First-principles data

MACE-MPA-0 (machine-learned potential) predicts that Zr2PtCo (P21/m) has a bulk modulus of 144 GPa.
r²SCAN gives tetragonal AlPd7 (I4/mmm) (biaxially strained by -1.6% in the (001) plane) a calculated E_gap of 0.00 eV.
r2SCAN+D3(BJ) gives triclinic C4H12F4O2Se2Sn2 (P-1) (P = 1 GPa) a unit-cell parameter a of 5.531 Å, a b-axis lattice constant of 7.460 Å, a unit-cell edge length c of 7.687 Å, a ρ of 3.254 g/cm3, an average nearest-neighbour interatomic distance of 1.408 Å and a minimum distance from O to its nearest neighbors of 1.715 Å.
MACE-MPA-0 (machine-learned potential) predicts that hexagonal NiCoFe6 (P-6m2) has an elastic constant C11 of 78.89 GPa, an elastic constant C12 of 225.6 GPa, an elastic constant C13 of 60.50 GPa, an elastic constant C33 of 255.5 GPa and an elastic constant C44 of 28.97 GPa.
GGA-PBEsol predicts that orthorhombic AlPd3Ag5 (Imm2) (biaxially strained by +2.4% in the (010) plane) has a calculated E_gap of 0.00 eV.
LAK gives tetragonal Ga2Y2Ge2N (I4/mmm) a N(E) within ~0.2 eV of E_F of 0.331 states/eV per atom.
r2SCAN+D3(BJ)-ATM gives trigonal VTiS4 (P-3m1) (same cell size and shape as HfVS4) a total magnetic moment per atom of 0.17 μ_B/atom.
GGA-PBEsol gives cubic InPtLi2 (F-43m) a unit-cell parameter a of 6.290 Å, a ρ of 8.643 g/cm3 and an average nearest-neighbour interatomic distance of 2.724 Å.
OFR2 predicts that trigonal Ga2B4N5As (P3m1) has a N(E) within ~0.4 eV of E_F of 0.128 states/eV per atom.
rVV10 gives beta-O (R-3m) (+2% equibiaxial strain in (0001), other strain components zero) a CBM effective mass of 3.12 m_0.
PET-OMat-S (machine-learned potential) gives monoclinic HfPbK2Se4 (P2/m) a polycrystalline shear modulus in the Voigt-Reuss-Hill approximation of 21.14 GPa, a VRH Young's modulus of 52.51 GPa, a Poisson's ratio (Voigt–Reuss–Hill average) of 0.242, a polycrystalline longitudinal elastic wave velocity v_l of 3.369 km/s, a polycrystalline shear wave velocity of 1.965 km/s and an elastic-constant Debye temperature T_D of 209.8 K.
r²SCAN gives trigonal In2Au2Sb (P-3m1) a ΔE_f of -0.14 eV/atom.
AM05 predicts that LaZn2GaAl (Imm2) has a N(E) within ~0.2 eV of E_F of 0.292 states/eV per atom.
PET-MAD-S 1.6 (machine-learned potential) predicts that trigonal GaAg2Mg6 (P-3m1) has an elastic constant C44 of 14.46 GPa, a Poisson's ratio (Voigt–Reuss–Hill average) of 0.345, a polycrystalline longitudinal elastic wave velocity v_l of 4.385 km/s, a polycrystalline shear wave velocity of 2.132 km/s and an elastic-constant Debye temperature T_D of 265.4 K.
rVV10 predicts that orthorhombic ordered ZrS1.5Se0.5 (Fmm2) (P = 12 GPa) has a cell volume per atom of 17.6 Å³/atom.
LDA predicts that tetragonal Sn2Y (I41/amd) has a ΔE_f of -0.40 eV/atom. In experiments on Sn2Y (Cmcm), the formation enthalpy is -194.5 kJ/mol (direct isoperibol calorimetry).
LDA predicts that tetragonal Lu4SbSe3 (I4/mmm) has a N(E) within ~0.2 eV of E_F of 0.455 states/eV per atom.
MS-PBEl gives tetragonal GaCu2Fe (P4/mmm) (remark: doubtful: it includes the strain energy of another functional's geometry) a ΔE_f of -0.08 eV/atom.
LDA predicts that inverse Heusler AlCoMn2 (shear strain of +1.8% between the [110] and [001] directions) (remark: doubtful) has a max. atomic spin moment m_s of 2.183 μB.
rVV10 predicts that monoclinic C6H4Br2O2S (Pc) (biaxially strained by +2% in the (001) plane) has a cell volume per atom of 13.7 Å³/atom.
HSE gives tetragonal TiCoMnSi2 (I-4m2) a total magnetic moment per atom of 0.94 μ_B/atom.
GFN1-xTB (tight binding) gives monoclinic B4N2PSb (Cm) (biaxially strained by -1% in the (100) plane) a cell volume per atom of 10.7 Å³/atom.
GGA-PBEsol predicts that trigonal Cu5Ag (P-3m1) has a calculated E_gap of 0.00 eV.
r²SCAN predicts that Ti2MoSiGe5 (C2) has a N(E) within ~0.2 eV of E_F of 0.298 states/eV per atom.